Calculated properties

Formula; Space group; System; experiment; Functional; Remark; Result
triclinic ZnCdSn2As2P2; P1, no. 1; -; -; PBE0; -; theoretical band gap 1.5 eV
(100)-oriented tetragonal PbSnSe2 surface; P4/nmm, no. 129; 8.7 Å film; -; r2SCAN; -; ionization potential (IP) 4.6 eV
monoclinic GaAlO3; Cm, no. 8; -; -; PBE; -; volume 10 Å^3/atom
tetragonal zirconium titanate (ZrTiO4); I-4m2, no. 119; (100) surface, 9.7 Å film; -; r²SCAN+D3(BJ); -; conduction band minimum below the vacuum level 3.9 eV
(110)-oriented β-mercury sulfide surface; -; 16.6 Å film; -; PBEsol; -; "⟨dNN⟩ 2.506 angstrom; height difference between the highest and lowest nuclei in the film 14.94 angstrom; smallest interatomic separation 2.477 angstrom"
rhombohedral FeCoSi4; R-3m, no. 166; neutral vacancy on the cobalt sublattice, 24-atom cell; -; PBE; -; average DOS within approximately ±0.4 eV of the Fermi level 0.548 states/eV per atom
3R-TaS2; R3m; -; TaS2 (Fmm2): volume = 35.06 Å³/atom (diffraction); rev-vdW-DF2; -; volume 19 Å^3/atom
(110)-oriented cubic cadmium sulphide surface; F-43m, no. 216; 4.2 Å film; CdS (phase not stated): ionisation energy = 6.7 eV (single crystal, (110) face, 1x1 surface); PW91; -; ionization potential (IP) 6.0 eV
SnSi3; Pmma; (100) surface, 5.9 Å film, hydrogen-capped; -; RPBE; -; ionization potential (IP) 4.7 eV
monoclinic Pb2SiGeO6; Cm, no. 8; -; -; r2SCAN; doubtful: it includes the strain energy of another functional's geometry; enthalpy of mixing ΔH_mix from the Cm end members PbGeO3 and PbSiO3 75.75 meV atom⁻¹
cobalt disilicide (CoSi2); -; (110)-oriented film, about 8 Å thick; -; PBEsol; -; WF 5.0 eV
trigonal Sn2GeSi; P3m1, no. 156; neutral tin antisite on the germanium site (next to 1 Ge and 3 Sn), 32-atom cell; -; WC; -; average DOS within approximately ±0.4 eV of the Fermi level 0.134 states/eV per atom
Zn2SSe; R3m; (11-20) surface, 4.0 Å film; -; revPBE+D3(BJ); doubtful: it includes the strain energy of another functional's geometry; specific surface energy 0.6 J m⁻²
monoclinic Hf6Al2CN; C2/m, no. 12; -; -; PBEsol; -; ΔEf -0.8 eV atom⁻¹
Ta2NbRu3; P4/mmm; -; -; PET-OMat-S (machine-learned potential); -; lowest Γ-point phonon frequency excluding acoustic modes (imaginary reported as negative) 64.32 1/cm
(010)-oriented orthorhombic HfPtSi surface; Pnma, no. 62; 7.7 Å film; -; PBEsol; -; specific surface energy 2.6 J m⁻²